Computed values

rVV10 run on PbAs2Se2Te2 [R-3m, No. 166] finished: bulk modulus K = 40 GPa
HSE06@PBE run on GaS, freestanding sheet, at the lattice parameters of GaSe finished: conduction band minimum below the vacuum level = 4.15 eV
DFT-r2SCAN run on ZrSn2PtSe8 [C2/m, No. 12], shear strain of +3% between the [001] and [010] directions finished: average distance from each atom to its closest neighbor = 2.602 Å, smallest first-neighbour distance of platinum = 2.519 Å, longest Pt–X distance (X = first-shell neighbor) = 2.559 Å
GFN1-xTB (tight binding) run on wurtzite Si0.5Ge0.5 [P63mc, No. 186], uniaxially strained by -1.2% along [11-20] finished: cell volume per atom = 23.0 Å³/atom
DFT-r2SCAN run on Fe2Re [P63/mmc, No. 194] (remark: doubtful: it includes the strain energy of another functional's geometry) finished: heat of formation = 0.19 eV atom⁻¹
DFT-r2SCAN run on ordered TiGa0.25Al0.75 [Cmmm, No. 65] finished: heat of formation = -0.48 eV atom⁻¹
DFT-PBE run on G-phase Ta6Fe16Si7 finished: cell volume per atom = 12.1 Å³/atom
DFT-PBEsol run on La3TiAl2O9 [Cmmm, No. 65], biaxial ε_∥ = +0.8%, (001) plane finished: density of states N(E) averaged over approximately E_F ± 0.4 eV = 0.259 states/eV per atom, spin polarisation of the electronic states near the Fermi level = 33.76 %, maximum local spin moment = 0.625 μB, elastic strain energy = 1.442 meV/atom, mean in-plane stress σ_∥ (positive = tensile) = 2.859 GPa
DFT-r2SCAN run on ordered Mg0.375Zn0.625S0.875Se0.125 [P3m1, No. 156], biaxial ε_∥ = +2%, (11-20) plane finished: calculated band gap = 2.08 eV
SevenNet-l3i5 (machine-learned potential) run on Nb5C2N3 [R-3m, No. 166], at 4 GPa finished: cell volume per atom = 11.1 Å³/atom
DFT-PBE run on CsPbCl2Br [P4/mmm] finished: calculated E_g^dir = 1.768 eV [expt.: CsPbCl2Br (alloy, Pnma): band gap 2.88 eV]
DFT-PBEsol run on stannite Cu2MnSnS4 [I-42m], -0.75% biaxial strain in the (001) plane finished: strain perpendicular to the (001) plane = 1.019 %
DFT-PBE run on cubic BaF2 [Fm-3m, No. 225] (remark: doubtful) finished: lowest ω_opt(Γ) (< 0 if imaginary) = 165.9 cm^-1
DFT-PBEsol run on AgCuIn [P3m1] finished: density of states N(E) averaged over approximately E_F ± 0.2 eV = 0.250 states/eV per atom, ⟨v_F⟩ = 11.44 10⁵ m/s
DFT-PBEsol run on Sr2Hf2O5Te [I422, No. 97] finished: cell volume per atom = 16.4 Å³/atom
DFT-PBEsol run on AlPO4 [I-4, No. 82], uniaxially strained by +2.4% along [110] finished: c = 7.379 Å, crystal density = 2.093 g/cm^3, average distance from each atom to its closest neighbor = 1.567 Å, smallest first-neighbour distance of oxygen = 1.532 Å, longest O–X distance (X = first-shell neighbor) = 1.533 Å, mean transverse strain ε_trans = -0.062 % [expt.: unstrained AlPO4 (phase not stated): density 2.57 g/cm³ (single crystal)]